Simulation summary

crystal & space group & system & functional & remark & result & lab value \\
\hline
Al2GaP3 & No. 156 & - & DFT-LDA & - & electron effective mass 0.33 mₑ & - \\
Pb3SSe2 & Immm & -1.2% biaxial strain in the (001) plane & DFT (PBE) & - & longest S bond length in the first coordination shell 3.041 angstrom; strain component in the direction normal to (001) 0.889 % & - \\
ZnPTe3 & No. 148 & fixed MnPTe3 cell & rev-vdW-DF2 & doubtful & electronic DOS in a window of about ±0.2 eV centered on the Fermi energy 0.146 states/eV per atom & - \\
ordered Sn0.25Si0.75O2 & No. 12 & - & DFT (r2SCAN) & - & reciprocal of the direction-averaged inverse hole effective mass 1.337 mₑ & - \\
Sr2CrPbO6 & Fm-3m & - & SevenNet-0 (machine-learned potential) & - & atomic volume 13.6 Å3/atom & - \\
BiSbS3 & - & two-dimensional structure, uniaxially strained in-plane by +0.75%, normal to a shortest lattice vector & DFT (r2SCAN) & doubtful & VBM depth below vacuum 6.24 eV & - \\
SnSi3C2Ge2 & Amm2 & at 3 GPa & PET-OMAD-S (machine-learned potential) & - & atomic volume 15.9 Å3/atom & - \\
InSc3B & No. 221 & fixed Sc3InN cell & DFT (PBEsol) & - & electronic DOS in a window of about ±0.2 eV centered on the Fermi energy 0.930 states/eV per atom; modulus of rigidity (Hill average) 69.38 GPa; E_VRH 177.4 GPa; elastic modulus C11 226.6 GPa; elastic modulus C12 87.06 GPa; elastic modulus C44 69.14 GPa & - \\
Pb2MnSr & No. 139 & - & PET-OMat-S (machine-learned potential) & not the ground state & modulus of rigidity (Hill average) 12.92 GPa; E_VRH 33.47 GPa; elastic modulus C11 53.87 GPa; elastic modulus C12 21.90 GPa; elastic modulus C13 18.85 GPa; elastic modulus C33 30.27 GPa & - \\
ordered TaNbCTe0.5S0.5 & No. 25 & - & DFT (PBE) & - & longest C bond length in the first coordination shell 2.374 angstrom & - \\
B2 CdAg & - & - & revPBE & - & atomic volume 20.1 Å3/atom & volume = 18.46 Å³/atom (diffraction) \\
Ni2ReSn & Fm-3m & - & DFT-LDA & - & magnetic moment 0.00 μB/atom & - \\